First-principles data

r2SCAN meta-GGA gives pentaborane (space group I4mm, no. 107) a magnetic moment per atom of 0.00 μB/atom. PBEsol+DMFT at 600 K, paramagnetic gives nickel orthosilicate (space group Fd-3m, no. 227) a maximum root-mean-square z component of the instantaneous local moment in DMFT of 1.91 μB, a largest persistent on-site moment along one axis in the paramagnetic DMFT solution of 1.88 μB and a paramagnetic DFT+DMFT gap of 5.55 eV. G0W0 with spin-orbit coupling predicts that InGa2AlO6 (space group C2/c) has a calculated Eg of 4.61 eV. the RPA on the bulk modulus (on r2SCAN's orbitals) predicts that CaLaAlO4 (space group I4mm, no. 107) has a RPA bulk modulus of 182 GPa. r2SCAN+U gives GdCrO3 (space group Pnma) a ΔHf of -3.17 eV per atom. r2SCAN+rVV10 gives a (100)-oriented YSb3Se6 surface (space group P21/m, no. 11) a γ_surf of 0.26 J m⁻². diffusion Monte Carlo on cohesion (with LDA's fixed nodes, against r2SCAN) predicts that monticellite (calcium magnesium orthosilicate) has a DMC correction to the cohesive energy of -0.01 eV per atom. r2SCAN meta-GGA gives the (100) surface of Ti3AlC (space group Pm-3m) a γ_surf of 2.07 J m⁻². HSE06 hybrid DFT gives cesium tin(IV) iodide (space group Fm-3m, no. 225) a calculated minimum vertical gap between the valence and conduction bands of 0.77 eV. r2SCAN+U gives SmCrTeO6 (space group P-31c, no. 163) a calculated density of 6.17 g/cm^3 and a formation energy ΔEcp relative to the most competing phases of -15 meV per atom. r2SCAN meta-GGA predicts that RbNiH3 (space group P63/mmc) has a maximum magnetic moment on an individual atom of 0.81 μB, a volume magnetization μ0M of 0.00 T and an E(lowest non-FM order) − E(FM) of -101 meV per magnetic atom. HSE06 hybrid DFT gives indium sulfide (space group Cc, no. 9) a magnetic moment per atom of 0.00 μB/atom. HSE06 hybrid DFT predicts that ordered Mg0.75Zn0.25S (space group Pmn21, no. 31) has a calculated Eg of 4.29 eV. r2SCAN+rVV10 gives a (10-14)-oriented LiSnS2 surface (space group R-3m, no. 166) a work function of 4.45 eV. r2SCAN+rVV10 predicts that a (20-1)-oriented As16S17 surface (space group P2, no. 3) has a γ_surf of 0.17 J m⁻². r2SCAN+rVV10 gives tin sesquioxide (space group R-3, no. 148) a ΔHf of -1.67 eV per atom. r2SCAN meta-GGA gives a (10-11)-oriented Ti3Te4 surface (space group P63/m, no. 176) a γ_surf of 0.56 J m⁻². r2SCAN meta-GGA gives LaMn2GeN (space group Cmcm) a magnetic moment per atom of 0.00 μB/atom. r2SCAN+rVV10 predicts that a (100)-oriented rock-salt barium telluride surface has a γ_surf of 0.38 J m⁻². r2SCAN meta-GGA gives a (101)-oriented Y6Ni2Rh surface (space group Immm, no. 71) (ISPIN = 1) a γ_surf of 1.06 J m⁻². r2SCAN meta-GGA predicts that TcIr3 (space group P63/mmc, no. 194) has a cell volume per atom of 14.1 A^3/atom. HSE06 hybrid DFT predicts that barium magnesium fluoride (space group Cmcm, no. 63) has a calculated Eg of 9.54 eV. In experiments on BaMgF4 (Cmc21), the optical gap is 9.5 eV (absorption onset from transmission and excitation spectra). HSE06 hybrid DFT gives Sr3Ga2O6 (space group C2/c, no. 15) a calculated Eg of 3.86 eV. r2SCAN meta-GGA gives magnesium germanium nitride (space group I-42d, no. 122) a cell volume per atom of 11.7 A^3/atom.